Computed values

Compound & Symmetry & System & Theory & Remark & Magnetic moment [μ_B/atom] & lab value \\
\hline
Sc5Co4Ni & P4/mmm & +2.4% uniaxial strain along [100], other dimensions held & HSE06 & doubtful: the cells may be in different spin or electronic states, so their differences needn't come from the stated change & 0.15 & - \\
orthorhombic Zr$_3$TiPb$_2$O$_4$ & Amm2 & - & r2SCAN & - & 0.18 & - \\
tetragonal ZrCoNiSi$_2$ & I$\bar{4}$m2 & [001] axis strained by +2%, remaining dimensions unchanged & LAK & - & 0.29 & - \\
tetragonal CrCo$_4$ & I4/m & - & PBEsol+SOC & doubtful & 0.78 & - \\
1T-vanadium diselenide & - & +3% [1$\bar{1}$00]/[11$\bar{2}$0] shear strain & LDA (VWN) & - & 0.01 & - \\
Ag2FeSnS4 & Fmm2 & - & HSE06 & - & 0.00 & - \\
MgPt2Ni & Cmmm & - & HSE06 & - & 0.38 & - \\
triclinic MnW$_2$Co$_3$Pt$_3$Ni$_3$ & P$\bar{1}$ & - & HSE06 & - & 1.06 & - \\
monoclinic CaMnSe$_2$O$_8$ & C2/m & - & HSE06 & - & 0.42 & - \\
ilmenite nickel titanium oxide & - & -1% uniaxial deformation along [0001] & r2SCAN & not the ground state & 0.40 & unstrained NiTiO3 (R-3): saturation moment per atom = 0.446 μB (in a saturating field, 1.5 K, pulsed-field magnetisation) \\
orthorhombic FePd$_4$Au & Pmmm & - & PBEsol & - & 0.69 & - \\
Mn2YBiO6 & R3 & on the lattice of Mg2YBiO6 & LDA & - & 0.80 & - \\
orthorhombic SmYO$_2$Br$_2$ & Imma & under biaxial strain of +1% in the (001) plane & HSE06+D3(BJ) & - & 0.83 & - \\
tetragonal CoMn$_2$Ni & P4/mmm & - & LDA & not the ground state & 0.00 & - \\
ZrTiZn4 & F-43m & - & r²SCAN+rVV10 & - & 0.43 & - \\
cubic FeAu$_7$ & Fm$\bar{3}$m & - & r²SCAN+rVV10 & not the ground state & 0.41 & - \\
Fr2RhF5 & P4/mmm & -3% biaxial strain in the (001) plane & PBEsol & - & 0.03 & - \\
cubic NbFe$_4$Pd & F$\bar{4}$3m & - & rev-vdW-DF2 & - & 1.06 & - \\
tetragonal Sr$_2$Au$_2$CoO$_2$S$_2$ & I4/mmm & - & PBEsol+SOC & - & 0.24 & - \\
orthorhombic VClBr$_3$ & Pmn2$_1$ & at p = 4 GPa & LDA+U & - & 0.20 & - \\
triclinic copper(II) selenite & P$\bar{1}$ & - & rVV10 & not the ground state & 0.20 & CuSeO3 (Pnma): saturation moment per atom = 0.16 μB (powder, SQUID magnetometry in 1 T) \\
rhombohedral CoPdNi$_2$ & R3m & +2.4% (0001) biaxial strain, out-of-plane dimension fixed & r2SCAN & - & 0.94 & - \\
tetragonal Mn$_2$FeSn & P4/mmm & - & PBEsol+SOC & - & 1.53 & Mn2FeSn (alloy, P63/mmc): saturation moment per atom = 1.045 μB (5 K, neutron powder diffraction) \\
rhombohedral Mn$_4$STe$_3$ & R3m & - & LDA & not the ground state & 2.45 & - \\